SrY2Zn6 (space group No. 191) | r2SCAN meta-GGA | elastic stiffness constant C11 114 GPa | elastic stiffness constant C12 47.2 GPa | elastic stiffness constant C13 45.3 GPa | elastic stiffness constant C33 59.6 GPa | elastic stiffness constant C44 24.9 GPa
SrAg2SiSe2S2 (space group C2) | r2SCAN meta-GGA | shear modulus of elasticity 17.0 GPa | tensile modulus 45.2 GPa | Poisson's ratio 0.33 | ρ 4.87 g/cc | bulk modulus under hydrostatic loading 40.8 GPa | Ranganathan–Ostoja-Starzewski anisotropy index 0.63
SrRhRuO6 (space group No. 149) | r2SCAN meta-GGA | ruthenium electric field gradient (V_zz) 0.96 ×10²¹ V/m² | electric field gradient asymmetry η at the ruthenium nucleus 0.00 | absolute value of eQV_zz/h at the ruthenium nucleus 10.7 MHz | highest ν_NQR(Ru) 3.20 MHz | oxygen electric field gradient (V_zz) -5.39 ×10²¹ V/m² | electric field gradient asymmetry η at the oxygen nucleus 0.71
double perovskite Sr2LaBiO6 | r2SCAN meta-GGA | ⟨V_Bader⟩(Sr) 17.3 Å^3 | ⟨V_Bader⟩(La) 18.2 Å^3 | ⟨V_Bader⟩(Bi) 12.6 Å^3 | ⟨V_Bader⟩(O) 15.6 Å^3
K2NaAlAs2 (space group No. 72) | r2SCAN+rVV10 | bulk modulus B 27 GPa
K3MgCl5 (space group No. 140) | r2SCAN+rVV10 | theoretical lowest direct bandgap 5.25 eV
Sr2Pd21As6 (space group No. 225) | r2SCAN meta-GGA | electron occupation of the 4d subshell per palladium atom 9.3 | occupied Pd 4d band centre relative to E_F -2.87 eV | electron occupation of the 4s subshell per arsenic atom 1.5 | occupied As 4s band centre relative to E_F -12.73 eV | electron occupation of the 4p subshell per arsenic atom 3.5 | occupied As 4p band centre relative to E_F -5.13 eV
Sc2Mg5Al (space group No. 38) | r2SCAN meta-GGA | ρ × λ (worst axis) 21.1 ×10⁻¹⁶ Ω m²
YMgAuZn (space group F-43m) | r2SCAN meta-GGA | mean Bader effective charge Q_B of Y 1.63 e | mean Bader effective charge Q_B of Mg 1.53 e | mean Bader effective charge Q_B of Au -2.14 e | mean Bader effective charge Q_B of Zn -1.02 e
La2Au3Zn6 (space group No. 189) | r2SCAN meta-GGA | unscreened plasma energy of the conduction electrons 3.67 eV | minimum unscreened ħω_p over polarizations 3.11 eV | lowest volume plasmon energy E_p 11.72 eV | Q_LSP (−ε′/ε″) at 633 nm 0.62 | solar absorptance α_s (opaque) 32 % | daylight transmittance of a 10 nm film 26 %
BaZnInGa2 (space group No. 44) | r2SCAN meta-GGA (remark: metallic, and in good metals electrons carry most of the heat) | Wiedemann–Franz estimate of κ_e at room temperature 34 W/(m K) | bulk-to-shear modulus ratio 1.65 | longitudinal sound velocity 3.76 km s⁻¹ | shear sound velocity 2.17 km s⁻¹ | Debye velocity 2.41 km s⁻¹ | Debye temperature 250 K | theoretical minimum κ_L 0.54 W/(m K)
rock-salt CrN (space group Fm-3m) | r2SCAN meta-GGA | slope of E_g versus pressure -4.8 meV/GPa | theoretical slope of E_g versus the natural logarithm of volume 1.28 eV | theoretical V(∂E_g^dir/∂V) 0.79 eV | logarithmic volume derivative of the magnetic moment 0.50 | bulk modulus under hydrostatic loading 266 GPa [experimental value: bulk modulus 257 GPa (powder, 300 K, synchrotron X-ray diffraction in a large-volume press)]